At the HSE06 hybrid DFT level, ZnCdAs₂O₇ (Cc, No. 9) (remark: doubtful: the cell and its end members may not have kept one structure) shows a Zn₂As₂O₇–Cd₂As₂O₇ mixing energy (C2/c endmembers as reference) of 12.12 meV per atom. At the DFT (PBEsol) level, LaTaO₄ (Cmc2₁, No. 36) (-1.5% isotropic strain within the (100) plane) (remark: without LO-TO splitting) shows a highest-frequency Γ mode without LO–TO splitting of 828 cm^-1. As measured, unstrained LaTaO4 (P21/c) has a highest zone-centre phonon of 832 cm⁻¹ (polycrystal, 97.5% dense, infrared reflectivity fit). At the r²SCAN+SOC level, Au₂B (Pnnm, No. 58) shows a V/N of 15 Å^3/atom. According to HSE06 hybrid DFT, Hf₅Ga₂C₃ (R3̄m, No. 166) has a DOS within ~0.2 eV of E_F of 0.211 states/eV per atom. At the r²SCAN+rVV10 level, ordered Hf₀.₇₅Zr₀.₂₅N (Cmmm, No. 65) shows a V/N of 12 Å^3/atom. At the DFT (PBEsol) level, Sc3Bi2AgSe8 (R3m) shows a B_0 of 56 GPa. At the HSE06 hybrid DFT level, Au₃B₂ (R3̄c, No. 167) shows a calculated VBM–CBM gap of 0.0 eV. According to r2SCAN meta-GGA, Sr₂MnO₂Cl₂ (I4/mmm, No. 139) (uniaxially strained by +0.8% along [001]) has a wavenumber of the lowest-lying optical phonon at the Brillouin zone centre (negative if imaginary) of 88.00 cm^-1. At the BEEF-vdW level, YNiAs (P-6m2) shows a ΔH_f of -1.0 eV atom⁻¹. According to HSE06 hybrid DFT, ordered Na₀.₅Li₀.₅AuPbTe₂ (P2, No. 3) (uniaxially strained by -1% along [100]) has a longest center-to-vertex distance in the Te coordination polyhedron of 2.589 Å and a mean lateral strain ε_lat of 0.412 %. According to PET-MAD-S 1.6 (machine-learned potential), Rb₃ZnF₆ (P1̄, No. 2) has a B_0 of 38 GPa. According to MS2, LaAgZn₂ (F4̄3m, No. 216) has a ΔH_f of -0.2 eV atom⁻¹. At the GLLB-SC level, SnHfF6 (Fm-3m) shows a hole eff. mass (directional harmonic avg.) of 0.898 m₀. At the DFT (PBEsol) level, ordered Sc₀.₅Al₀.₅N (P3̄m1, No. 164) (remark: without LO-TO splitting) shows a highest-frequency Γ mode without LO–TO splitting of 747 cm^-1. According to BEEF-vdW, Ba2Nb2O7 (C2/m) (remark: without LO-TO splitting) has a highest-frequency Γ mode without LO–TO splitting of 857 cm^-1. According to r2SCAN meta-GGA, ordered NaLiZnSe₁.₅S₀.₅ (Cm, No. 8) has a V/N of 20 Å^3/atom.